Crystal  Space group  Case  Theory  Remark  Result  expt.
TiO2  Fd-3m  uniaxial strain ∥ [001]: -2.4%, transverse dimensions constant  Buckingham (force field)  -  E_strain 4.077 meV atom⁻¹; σ_uniaxial (tensile > 0) -2.152 GPa  -
KLaTi2O6  I-42m  -1.5% equibiaxial strain in (001)  HSE06 hybrid DFT  -  theoretical Eg^dir 3.602 eV  -
HfNbO4  Pmn21  -  r2SCAN meta-GGA  -  average DOS within approximately ±0.4 eV of the Fermi level 0.366 states/eV per atom  -
YInN2  P4/mmm  -  RPBE  without LO-TO splitting  highest optical phonon frequency at Γ 439 cm-1  -
Ge9Si  R3m  -2.4% biaxial strain in the (0001) plane  PET-OMAD-S (machine-learned potential)  -  average volume per atom 21.7 Å³ per atom  -
zinc-blende MgTe  -  -  HSE06 hybrid DFT  -  theoretical band gap Eg 3.09 eV  band gap 3.5 eV (quoted in the Experimental column of Table 1)
HgTe  F-43m  -  WC  -  formation energy per atom -0.11 eV per atom  formation enthalpy -32.2 kJ/mol (cubic, 298 K)
MoFe2B4  Immm  under uniaxial strain of -0.75% in the [001] direction  DFT (PBEsol)  -  unit cell dimension a 2.965 Å; cell parameter along the b axis 3.072 Å; cell parameter along the c axis 12.41 Å; density 7.370 g/cm^3; mean distance to the closest neighbouring atom 1.925 Å; minimum first-shell distance around Mo 2.325 Å  MoFe2B4 (Immm): a = 2.987, b = 3.097, c = 12.75 Å (single crystal, 293 K, single-crystal X-ray diffraction, on the paper's own axes)
SnGe2SiO8  Cmmm  -  rigid-ion Morse (force field)  -  average volume per atom 9.7 Å³ per atom  -
GeSiO4  Cm  -2% biaxial strain in the (100) plane  DFT (PBEsol)  -  electron effective mass 0.65 m0  -
cubic BaTiO3  Pm-3m  -3% equibiaxial strain in (111), other strain components zero  PET-MAD-S 1.6 (machine-learned potential)  -  E_strain 32.58 meV atom⁻¹; mean in-plane stress σ∥ (positive = tensile) -14.63 GPa  -
Li6CS  P-6m2  -  DFT (PBE)  -  average volume per atom 12.5 Å³ per atom  -
SbBr3  C2/m  -  DFT-LDA  -  theoretical Eg^dir 2.070 eV  -
TaSnSe4  P-6m2  -  r2SCAN+rVV10  -  formation energy per atom -0.50 eV per atom  -
K5AgS3  P-62m  +3% equibiaxial strain in (0001)  DFT (PBEsol)  -  theoretical band gap Eg 1.07 eV  -
Al2NP  P3m1  -1% biaxial strain in the (0001) plane  SevenNet-l3i5 (machine-learned potential)  -  average volume per atom 14.5 Å³ per atom  -
LiBiSe3  R-3c  -  SevenNet-l3i5 (machine-learned potential)  doubtful: it relaxed to a cell whose proportions differ from the given one's by over 8%  average volume per atom 26.5 Å³ per atom  -
HfGeO4  P-4m2  -  MACE-MPA-0 (machine-learned potential)  -  single-crystal elastic constant C11 271.8 GPa; single-crystal elastic constant C12 268.9 GPa; single-crystal elastic constant C13 64.12 GPa; single-crystal elastic constant C33 163.1 GPa; single-crystal elastic constant C44 -302.7 GPa  -
SnO2  P3221  -  HSE03  -  theoretical Eg^dir 3.103 eV  SnO2 (tetragonal, P42/mnm): band gap 3.6 eV
ZnSiO3  R32  -1% uniaxial strain along [0001]  rigid-ion Morse (force field)  -  E_strain 1.199 meV atom⁻¹; σ_uniaxial (tensile > 0) -4.311 GPa  -
Sr4MnRe2O12  R3m  -  r2SCAN meta-GGA  -  magnetization M 0.26 μ_B/atom  -
Sb2Te3  -  sheet  DFT-LDA  -  VBM depth below vacuum 5.10 eV  -
GaAlSe3  Cm  -  DFT (PBEsol)  -  electron effective mass 0.17 m0  -
FePtNi4  P3m1  -1% equibiaxial strain in (0001)  DFT (PBEsol)  -  relative change in the (0001) interplanar spacing 0.736 %  -